When tetragonal LiMoNaSe4 in No. 82 is calculated with DFT-r2SCAN, the a is 6.403 Å, the lattice parameter c is 11.00 Å, the ρ is 3.254 g cm⁻³ and the mean nearest-neighbour (NN) spacing is 2.435 Å. When Cd2Hg3STe4 in Cm is calculated with DFT-r2SCAN, the a is 23.68 Å, the b-axis length is 4.560 Å, the lattice parameter c is 6.402 Å, the ρ is 6.830 g cm⁻³, the mean nearest-neighbour (NN) spacing is 2.723 Å and the lattice angle β of the conventional cell is 105.6 °. We ran r2SCAN+rVV10 on monoclinic Pt2SSe5Zr in No. 8 and found that its a is 13.96 Å, its b-axis length is 3.704 Å, its lattice parameter c is 8.043 Å, its ρ is 7.499 g cm⁻³, its mean nearest-neighbour (NN) spacing is 2.495 Å and its lattice angle β of the conventional cell is 104.8 °. In experiments on unstrained FeSi2 (β, Cmce), the density is 4.94 g/cm³ (X-ray). In experiments on unstrained FeSi2 (γ, cubic CaF2 type, Fm-3m), a = 5.43 Å (metastable phase). We ran DFT-r2SCAN on cubic iron disilicide (FeSi2) in No. 225 (-0.5% equibiaxial strain in (111)) and found that its a is 5.337 Å, its ρ is 4.894 g cm⁻³, its mean nearest-neighbour (NN) spacing is 2.310 Å, its shortest Fe–X distance (X in the first shell) is 2.310 Å, its maximum first-shell bond length around iron is 2.314 Å and its relative change in the (111) interplanar spacing is 0.648 %. When ScO2 in C2/m (+1.5% uniaxial strain along [100]) is calculated with DFT-HSE06, the a is 6.651 Å, the b-axis length is 3.347 Å, the lattice parameter c is 5.712 Å, the ρ is 4.039 g cm⁻³, the mean nearest-neighbour (NN) spacing is 1.879 Å and the shortest O–X distance (X in the first shell) is 1.425 Å. We ran DFT-r2SCAN on tetragonal CdS3Zn2 in No. 119 (+1.5% equibiaxial strain in (001)) and found that its a is 3.960 Å, its lattice parameter c is 16.52 Å, its ρ is 4.350 g cm⁻³, its mean nearest-neighbour (NN) spacing is 2.384 Å, its shortest Cd–X distance (X in the first shell) is 2.530 Å and its maximum first-shell bond length around cadmium is 2.530 Å. Experimentally, Ag2CdS4Si (Pmn21) has a = 7.957 Å (single crystal, 294 K, single-crystal X-ray diffraction, on the paper's own axes). When wurtz-stannite Ag2CdS4Si (+1.2% equibiaxial strain in (010)) is calculated with DFT-r2SCAN, the a is 7.740 Å, the b-axis length is 6.942 Å, the lattice parameter c is 6.686 Å, the ρ is 4.479 g cm⁻³, the mean nearest-neighbour (NN) spacing is 2.285 Å and the shortest Si–X distance (X in the first shell) is 2.131 Å. We ran DFT-r2SCAN on orthorhombic BaF4Ge in No. 38 and found that its a is 5.496 Å, its b-axis length is 6.281 Å, its lattice parameter c is 6.289 Å, its ρ is 4.374 g cm⁻³ and its mean nearest-neighbour (NN) spacing is 2.133 Å. Experiment gives GaTe (C2/m) a = 17.404, b = 4.077, c = 10.456 Å (on the paper's own axes). Experiment gives unstrained GaTe (monoclinic, C2/m) a density of 5.44 g/cm³. When α-gallium monotelluride (under uniaxial strain of +4.5% in the [010] direction) is calculated with r2SCAN+D3(BJ), the a is 17.13 Å, the b-axis length is 4.269 Å, the lattice parameter c is 10.54 Å, the ρ is 5.290 g cm⁻³, the mean nearest-neighbour (NN) spacing is 2.540 Å and the shortest Te–X distance (X in the first shell) is 2.638 Å. We ran DFT-r2SCAN on Mg2LaZn3 in P6/mmm and found that its a is 5.637 Å, its lattice parameter c is 4.435 Å, its ρ is 5.220 g cm⁻³ and its mean nearest-neighbour (NN) spacing is 2.835 Å. When rhombohedral O11Ta2W2 in No. 166 is calculated with HSE06+D3, the a is 5.643 Å, the lattice parameter c is 25.72 Å, the ρ is 6.359 g cm⁻³ and the mean nearest-neighbour (NN) spacing is 1.810 Å. Experimentally, unstrained IrNb (L1_0, P4/mmm) has a density of 15.2 g/cm³. Experimentally, unstrained IrNb (P4/mmm) has a = 2.848, c = 3.863 Å (diffraction). When tetragonal IrNb in No. 123 (-0.8% equibiaxial strain in (110)) is calculated with DFT-r2SCAN, the a is 2.866 Å, the lattice parameter c is 3.840 Å, the ρ is 15.01 g cm⁻³, the mean nearest-neighbour (NN) spacing is 2.778 Å, the shortest Nb–X distance (X in the first shell) is 2.778 Å and the maximum first-shell bond length around niobium is 2.866 Å.